DFT results

At the HSE06 level, hexagonal Hf6AuAs2(10-10) in P-62m (12.8 Å thick film) shows a mean density of states in a window of roughly ±0.2 eV centred on E_F of 0.654 states/eV per atom.
At the r²SCAN level, a sheet of monoclinic Zr2VS4Te2 in Cm (1-layer) shows a calculated band-gap energy of 0.0 eV.
According to HSE03, a Sc(Y) center in trigonal YNiIn in P31m (sublattice concentration 1/9) has a mean density of states in a window of roughly ±0.4 eV centred on E_F of 0.564 states/eV per atom.
According to HSE06, tetragonal Zn2OSe(110) in I-42d (5.4 Å thick film) has an E_vac − E_CBM of 3.8 eV.
At the r²SCAN level, Mg3LaY2Zn6In3 in C2 shows a calculated band-gap energy of 0.0 eV.
At the r²SCAN+rVV10 level, hexagonal Ni3Fe in P63/mmc shows a net spin moment of 1.3 μB per atom. In experiments on Ni3Fe (Pm-3m), the saturation moment per atom is 1.183 μB (magnetic induction).
At the r²SCAN level, tetragonal CaFeNiAs2(100) in I-4m2 (7.9 Å thick film) (remark: not the ground state) shows a specific surface energy of 1.0 J/m^2.
According to PBEsol, triclinic Bi3Sb5O14 in P1 has a median optical transition energy of 5.060 eV.
According to r²SCAN, a Va(Ba)^{0} center in cubic NaBaIrH6 in F-43m (72-atom simulation cell) has an average outward movement of the atoms coordinating the defect site of -0.071 Å and a maximum host-atom displacement of 0.287 Å.
At the HSE06 level, orthorhombic Cu3Ag3Al2 in Pmm2 shows a mean density of states in a window of roughly ±0.4 eV centred on E_F of 0.244 states/eV per atom.
According to rev-vdW-DF2, triclinic TlAsS2 in P-1 has an electron effective mass m* of 0.32 m₀.
At the r²SCAN level, monoclinic Ba4Mo2S7O in C2/m shows a mean nearest-neighbour distance of O of 1.956 Å and a mean nearest-neighbour distance of S of 2.491 Å.